Crystal; Symmetry; Case; Method; Cell volume per atom [Å3/atom]; lab value
Hg2PbS2Se; I-4m2, tetragonal; -; PBE+D3(BJ); 30.2; -
Nb2MoGe2Si4; Cm; -; PET-OMAD-S (machine-learned potential); 14.6; -
Pt (platinum); Fm-3m, cubic; -; GFN1-xTB (tight binding); 17.3; volume = 15.08 Å³/atom (diffraction)
ZnPb2; I4/mcm; -; LDA; 24.3; -
Zr5Fe4As4; R3m, rhombohedral; -; PBE; 17.2; -
FeCo2Sn3; Cmmm, orthorhombic; -1% strain applied along the [100] axis; PBEsol; 16.5; -
Y2Sc2AlN5; R3m, rhombohedral; -; PBEsol; 11.8; -
simple cubic germanium; -; -; PBE; 19.9; Ge (Fd-3m): volume = 22.63 Å³/atom (298 K, diffraction)
Mg4Zr2SiGeN8; P1, triclinic; -; SevenNet-l3i5 (machine-learned potential); 13.1; -
HfSi2N4; Pm, monoclinic; -; PET-OMat-S (machine-learned potential); 12.3; -
RbCuTiN2; P-4m2, tetragonal; +1.5% strain applied along the [100] axis; r2SCAN; 16.8; -
Ga3Al3P4As2; Pmm2, orthorhombic; +1% strain applied along the [010] axis; PBE; 21.9; -
K2Ni12As7; P-6, hexagonal; -; PBE; 14.4; volume = 13.72 Å³/atom (diffraction)
cubic perovskite barium ruthenate; -; -; PBEsol; 12.6; BaRuO3 (R-3m): volume = 13.78 Å³/atom (diffraction)
Ni3Pt; R-3m; -; MACE-MPA-0 (machine-learned potential); 12.4; -
YScAlN3; P3m1; +0.5% biaxial strain in the (0001) plane; MACE-MPA-0 (machine-learned potential); 11.6; -